Computed values

At the SevenNet-0 (machine-learned potential) level, spinel Sc<sub>2</sub>MnS<sub>4</sub> (uniaxial strain ε = +1.6% along [001]) shows a cell volume per atom of 21.4 Å³/atom. Experimentally, unstrained Sc2MnS4 (Fd-3m) has a volume of 21.30 Å³/atom (diffraction).
According to PBEsol, Nb<sub>3</sub>TiO<sub>8</sub> [Cmmm] has a density of states N(E) averaged over approximately E<sub>F</sub> ± 0.4 eV of 0.524 states/eV per atom.
According to PBEsol, MoCo<sub>2</sub> [Fd-3m] (in the unit cell of TiCo<sub>2</sub>) has a density of states N(E) averaged over approximately E<sub>F</sub> ± 0.2 eV of 1.689 states/eV per atom, an electron spin polarization in an energy window around E<sub>F</sub> of -19.40 % and a maximum local spin moment of 0.570 Bohr magnetons.
According to PET-MAD-S 1.6 (machine-learned potential), In<sub>5</sub>TlBi<sub>6</sub> [P-4m2] (remark: without LO-TO splitting) has a top zone-centre optical mode of 122 cm⁻¹.
At the PBEsol level, Co4GeSi [Pmc21] shows a density of states N(E) averaged over approximately E<sub>F</sub> ± 0.4 eV of 1.071 states/eV per atom, an electron spin polarization in an energy window around E<sub>F</sub> of -8.85 % and a maximum local spin moment of 0.410 Bohr magnetons.
At the r²SCAN level, ZrTi<sub>3</sub>N<sub>4</sub> [Cmmm] (uniaxial strain ε = +2% along [100]) shows an a of 6.277 Å, a lattice parameter b of 12.21 Å, a lattice parameter c of 4.333 Å, a crystallographic density D<sub>x</sub> of 5.820 g/cm^3, a mean NN distance of 2.143 Å and a min. Zr–1NN distance of 2.167 Å.
According to PBE, Ir (at 1.5 GPa) has a density of states N(E) averaged over approximately E<sub>F</sub> ± 0.2 eV of 0.967 states/eV per atom, a mean Fermi velocity ⟨v<sub>F</sub>⟩ of 7.548 10⁵ m/s, a Drude ħω_p (rms average over x, y and z) of 10.41 eV and a ⟨ρλ⟩ (orientational average) of 3.739 10⁻¹⁶ Ω m². In the lab, Ir (Fm-3m) shows a product of resistivity and mean free path of 3.8 10⁻¹⁶ Ω m² (film, 295 K, by Fuchs' model, Fuchs-Sondheimer fit of resistivity against thickness).
According to PBEsol, Cu<sub>3</sub>Ni<sub>3</sub>In<sub>2</sub>Sb<sub>2</sub> [Pmm2] (ε<sub>biax</sub> = -3.6% in the (001) plane, all other strains zero) (remark: doubtful: the k-mesh, or the interpolation on it, may be too coarse) has a density of states N(E) averaged over approximately E<sub>F</sub> ± 0.2 eV of 0.340 states/eV per atom.
According to r²SCAN, Ag<sub>3</sub>PS<sub>4</sub> [I-42m] has a cell volume per atom of 21.6 Å³/atom. As measured, Ag3PS4 (Pmn21) has a volume of 21.32 Å³/atom (diffraction).
At the r²SCAN level, CaGaGeH [P3m1] shows a calculated energy band gap of 0.73 eV.
At the PBEsol level, HfZrO<sub>4</sub> [P2<sub>1</sub>/m] (biaxially strained by +0.8% in the (001) plane) shows a cell volume per atom of 11.1 Å³/atom.
At the PBEsol level, YFeCu [Imma] shows a density of states N(E) averaged over approximately E<sub>F</sub> ± 0.2 eV of 1.188 states/eV per atom, an electron spin polarization in an energy window around E<sub>F</sub> of -51.15 % and a maximum local spin moment of 1.761 Bohr magnetons.
According to revTPSS, FeCoPtNi [Pmmm] (biaxially strained by -1.6% in the (010) plane) has a density of states N(E) averaged over approximately E<sub>F</sub> ± 0.2 eV of 0.570 states/eV per atom, a mean Fermi velocity ⟨v<sub>F</sub>⟩ of 4.354 10⁵ m/s, an electron spin polarization in an energy window around E<sub>F</sub> of -34.67 % and a maximum local spin moment of 2.891 Bohr magnetons.
At the PBE level, ZrTiN2 [P-3m1] shows a density of states N(E) averaged over approximately E<sub>F</sub> ± 0.2 eV of 0.419 states/eV per atom and a mean Fermi velocity ⟨v<sub>F</sub>⟩ of 3.670 10⁵ m/s.
According to PBEsol, a sheet of AlN has a valence band maximum below the vacuum level of 5.41 eV.
According to r²SCAN, C40 CrSi2 [P6222] (at 3 GPa) (remark: without LO-TO splitting) has a top zone-centre optical mode of 501 cm⁻¹. In the lab, CrSi2 (P6222) shows a highest zone-centre phonon of 456 cm⁻¹ (the highest Raman-active mode, at 295 K, by Raman spectroscopy, on a single crystal).
At the PBEsol level, BaCaNb2O6 [P4/mmm] (remark: doubtful: it includes the strain energy of another functional's geometry) shows an E<sub>form</sub> of -2.82 eV/atom.
At the LDA level, CuFe7C2 [P4/mmm] (-0.5% biaxial strain in the (001) plane) shows a magnetization M of 1.30 μ_B/atom.
At the rSCAN level, WVO<sub>4</sub> [Pmn2<sub>1</sub>] (biaxially strained by +3% in the (010) plane) shows a magnetization M of 0.35 μ_B/atom.
At the SCAN level, cubic perovskite CsCaCl3 [Pm-3m] shows a cell volume per atom of 31.2 Å³/atom.
According to PBE, GeTi2O6 [C2] has a Voigt–Reuss–Hill shear modulus of 14.44 GPa, a VRH Young's modulus of 32.50 GPa, a ν<sub>VRH</sub> of 0.125, a speed of sound (longitudinal, polycrystalline) of 3.486 km/s and a transverse acoustic velocity v<sub>T</sub> in polycrystalline form of 2.282 km/s.
According to PBE, RbGaCuN<sub>2</sub> [P-4m2] (uniaxial strain ε = +1% along [001]) has a cell volume per atom of 18.4 Å³/atom.
According to PBE, Mg2TiGeO6 [R3] (+1.6% biaxial strain in the (0001) plane, other dimensions held) has a mean NN distance of 1.937 Å, a min. Ge–1NN distance of 1.885 Å and a largest Ge–ligand distance in the first coordination shell of 2.037 Å.
At the r²SCAN level, GaAlAs<sub>2</sub> [P3m1] shows a cell volume per atom of 22.8 Å³/atom.